When ZnTi₂La (space group P4mm, No. 99) is calculated with DFT (r2SCAN), the volume per atom is 21 A^3/atom.
When Cd2SbAsBr2 (space group Pm) is calculated with r2SCAN+D3(BJ), the volume per atom is 31 A^3/atom.
When Pt₃RhIr₂Ti₂ (space group Fmmm, No. 69) is calculated with DFT (r2SCAN), the volume per atom is 15 A^3/atom.
When Mn₃Ir₃CrV (space group P-6m2, No. 187) (+1% axial strain in the [11-20] direction) is calculated with DFT-PBEsol, the volume per atom is 12 A^3/atom.
When unstrained NbO (Pm-3m) is measured, the volume is 12.44 Å³/atom (diffraction). We ran SevenNet-0 (machine-learned potential) on NbO (space group Pm-3m) (+3% biaxial strain in the (110) plane) and found that its volume per atom is 13 A^3/atom.
When ordered Cd₀.₂₅Hg₀.₂₅Zn₀.₅Se (space group P3m1, No. 156) (at p = 6 GPa) is calculated with DFT-PBEsol, the volume per atom is 23 A^3/atom.
When Nb₃HfP₄ (space group Pm-3m, No. 221) is calculated with r2SCAN+rVV10+SOC, the volume per atom is 17 A^3/atom.
We ran vdW-DF-C09 on Si₂S (space group Cmcm, No. 63) (at p = 2 GPa) and found that its volume per atom is 20 A^3/atom.
When YGa (Cmcm) is measured, the volume is 23.79 Å³/atom (diffraction). We ran DFT (LDA) on YGa (space group Cmcm) and found that its volume per atom is 22 A^3/atom.
When gamma-titanium monoaluminide (space group P4/mmm, No. 123) is calculated with hybrid DFT (HSE06), the volume per atom is 16 A^3/atom.
We ran hybrid DFT (HSE06) on Ti4RhPd (space group P4/mmm) and found that its volume per atom is 15 A^3/atom.
When TiFePt2 (space group Fmmm) is calculated with HISS (remark: doubtful), the volume per atom is 15 A^3/atom.